How well do first-principles methods describe CaS2O3·6H2O (P-1)?

Density: experiment: 1.872 g/cm³ (triclinic) | calculated: r2SCAN+rVV10 1.98 g/cm³
Volume: experiment: 9.61 Å³/atom (293 K, diffraction) | calculated: r2SCAN+rVV10 9.09 Å³/atom